We ran PBEsol on the (100) facet of orthorhombic tantalum vanadium oxide TaVO4 (Cmmm, orthorhombic) (film 13.1 angstroms in thickness) and found that its work function is 4.36 eV. When the (001) facet of cubic PdSi (palladium monosilicide) (P2_13, cubic) (film 4.9 angstroms in thickness) is calculated with PBEsol, the work function is 4.79 eV. We ran r²SCAN on the (100) facet of orthorhombic Nb-V compound Nb3V (Pmma, orthorhombic) (film 9.6 angstroms in thickness) and found that its work function is 3.59 eV. When the (001) facet of monoclinic Co-Al compound Co3Al4 (C2/m, monoclinic) (film 9.0 angstroms in thickness) is calculated with PBEsol, the work function is 4.30 eV. When the (100) facet of orthorhombic titanium vanadium oxide TiVO4 (Cmmm, orthorhombic) (film 9.8 angstroms in thickness) is calculated with PBE, the work function is 5.97 eV. We ran PBE on a (100) film of TaWGe2Si2 (about 8 Å thick (on the ordered crystal's own axes)) and found that its work function is 4.32 eV. We ran PBE on the (10-10) facet of NiAs-type chromium monoantimonide (P6_3/mmc, hexagonal) (film 10.4 angstroms in thickness) and found that its work function is 4.83 eV. When the (11-20) facet of hexagonal tantalum niobium nitride TaNbN2 (P-6m2, hexagonal) (film 8.9 angstroms in thickness) is calculated with PBEsol, the work function is 4.05 eV. Experiment gives the (001) surface of TiC (Fm-3m) a work function of 3.8 eV ((001) face, experiment quoted from Oshima et al.). We ran r²SCAN on the (001) facet of rock-salt titanium(IV) carbide (Fm-3m, cubic) (film 12.9 angstroms in thickness) and found that its work function is 4.56 eV. We ran LDA on the (10-10) facet of breithauptite (nickel monoantimonide) (P6_3/mmc, hexagonal) (film 10.3 angstroms in thickness) and found that its work function is 4.61 eV. We ran PBE+D3(BJ) on the (110) facet of cubic beryllium aluminum boride BeAlB (F-43m, cubic) (film 7.0 angstroms in thickness) and found that its work function is 4.44 eV. We ran PBE on the (001) facet of monoclinic magnesium zinc silicide Mg2ZnSi2 (P2/c, monoclinic) (film 10.0 angstroms in thickness) and found that its work function is 3.31 eV. When a sheet of orthorhombic niobium tungsten sulfide NbWS4 (Pmmn, orthorhombic) (1L) is calculated with PBE+D3(BJ), the work function is 5.87 eV. We ran WC on the (110) facet of tetragonal MoGeSi (I4mm, tetragonal) (film 11.4 angstroms in thickness) and found that its work function is 4.28 eV. Measurements on C (epitaxial graphene on buffer layer, P63/mmc) find a work function of 4.28 eV (monolayer, XPEEM photoemission threshold). When a sheet of rhombohedral C (carbon) (R-3m, rhombohedral) (3-layer-thick film) is calculated with vdW-DF-cx, the work function is 4.48 eV. When the (110) facet of B2 cerium monotelluride (film 5.3 angstroms in thickness) is calculated with LDA, the work function is 3.09 eV. When the (100) facet of tetragonal hafnium germanide Hf3Ge2 (P4/mbm, tetragonal) (film 14.2 angstroms in thickness) is calculated with PBEsol, the work function is 3.94 eV. As measured, CuO (tenorite, C2/c) has a work function of 5.3 eV. We ran PW91 on the (101) facet of tetragonal CuO (copper monoxide) (P4_2/mmc, tetragonal) (film 10.2 angstroms in thickness) and found that its work function is 5.54 eV. When the (100) facet of orthorhombic Fe-Pt-Ni compound Fe3PtNi2 (Cmmm, orthorhombic) (film 3.7 angstroms in thickness) is calculated with PBE, the work function is 4.68 eV. When Pb substituting for Sb (site 2 of 2) in a sheet of BiSb3O4Br4 (1 in 6) is calculated with LDA (remark: doubtful), the work function is 6.71 eV. We ran LDA on a sheet of Sb8PTe11 and found that its work function is 5.25 eV. When the (010) facet of FeB-type titanium monosilicide (film 9.1 angstroms in thickness) is calculated with r²SCAN, the work function is 3.94 eV. When the (100) surface of InGa2PSb2 (I-4m2) (6.4 Å film) is calculated with PBEsol+D3(BJ) (remark: doubtful), the work function is 4.57 eV. We ran r2SCAN+rVV10 on the (100) facet of monoclinic Pt-Ni-Al compound PtNiAl2 (P2_1, monoclinic) (film 14.2 angstroms in thickness) and found that its work function is 4.55 eV. Experiment gives VO2 (P21/c) a work function of 4.81 eV. We ran RPBE on the (100) surface of rutile VO2 (P42/mnm) (11.3 Å film) and found that its work function is 5.49 eV. When the (11-20) facet of delafossite PtCoO2 (film 7.1 angstroms in thickness) is calculated with WC, the work function is 4.59 eV. We ran r²SCAN on the (010) facet of monoclinic Pt3TeSSe4 (Cm, monoclinic) (film 7.6 angstroms in thickness) and found that its work function is 5.06 eV. We ran PBEsol on a (111) film of Be2B (diberyllium boride) (around 11 Å in thickness) and found that its work function is 4.60 eV. We ran PBE on the (11-20) facet of hexagonal Ag-Al compound AgAl (P-6m2, hexagonal) (film 10.4 angstroms in thickness) and found that its work function is 4.08 eV. When the (001) facet of rock-salt scandium monoantimonide (Fm-3m, cubic) (film 14.7 angstroms in thickness) is calculated with PBE, the work function is 4.24 eV. When the (110) surface of TaNbRu2 (P4/mmm) (10.7 Å film) is calculated with r²SCAN, the work function is 4.59 eV. When the (10-10) facet of trigonal Co-Al compound CoAl2 (P-3m1, trigonal) (film 7.1 angstroms in thickness) is calculated with PBE, the work function is 4.13 eV.